Simulation summary

DFT-PBEsol gives K3TaNb2O9 [Cmmm] a lattice constant a of 5.639 Å, a b-axis lattice constant of 16.92 Å, a lattice constant c of 3.987 Å, a density ρ of 5.483 g/cm3 and a nearest-neighbor distance averaged over all atoms of 2.157 Å.
DFT-PBEsol gives CuZnO2 [R-3m] a volume of 9.5 A^3/atom.
WC gives platinum digermanide [I4/mmm] a DOS near EF (about ±0.2 eV) of 0.518 states/eV per atom and an average band velocity magnitude at EF of 6.775 10⁵ m/s.
rSCAN gives lead ferrotantalate [Pmm2] (biaxial ε∥ = -2%, (010) plane) (remark: not the ground state) a DOS near EF (about ±0.2 eV) of 0.131 states/eV per atom, a spin polarisation near the Fermi level of -66.74 % and a largest atomic spin magnetic moment of 4.046 Bohr magnetons. When unstrained Pb2FeTaO6 (alloy, R3m) is measured, the ordered moment is 3.08 μB (for Fe, 10 K, neutron powder diffraction).
DFT-r2SCAN gives ScInO3 [R-3] (-0.5% biaxial strain in the (0001) plane) a calculated minimum direct band gap of 3.766 eV.
PET-MAD-S 1.6 (machine-learned potential) gives wurtzite zinc monosulfide [P6_3mc] (remark: without LO-TO splitting) a maximum zone-center phonon frequency (no LO-TO splitting) of 334 cm^-1. When ZnS (F-43m) is measured, the highest zone-centre phonon is 277 cm⁻¹ (Raman scattering at room temperature).
MACE-MPA-0 (machine-learned potential) predicts that zinc metasilicate [C2/m] (under uniaxial strain of +2% in the [010] direction) has a volume of 10.0 A^3/atom. Measurements on unstrained ZnSiO3 (C2/c) find a volume of 11.05 Å³/atom (diffraction).
RPBE predicts that Si2CGe [P3m1] (biaxial ε∥ = +3%, (0001) plane) has a DOS near EF (about ±0.4 eV) of 0.146 states/eV per atom.
DFT-PBE predicts that DyNi12B6 [R-3m] has a lattice constant a of 9.471 Å and a lattice constant c of 7.361 Å.
PET-MAD-S 1.6 (machine-learned potential) gives chalcopyrite CuGaSe2 [I-42d] an incompressibility of 64 GPa. As measured, it has a bulk modulus of 71 GPa (chalcopyrite).
DFT-r2SCAN gives Al4ZrC4 [P-3m1] (+1.5% shear deformation between [11-20] and [0001]) a DOS near EF (about ±0.4 eV) of 0.104 states/eV per atom, a total energy per atom referenced to zero strain of 1.026 meV per atom and a shear stress of 1.877 GPa.
DFT (LDA) predicts that SnSi2 [Fm-3m] (remark: doubtful: it includes the strain energy of another functional's geometry) has a ΔEf of 0.72 eV per atom.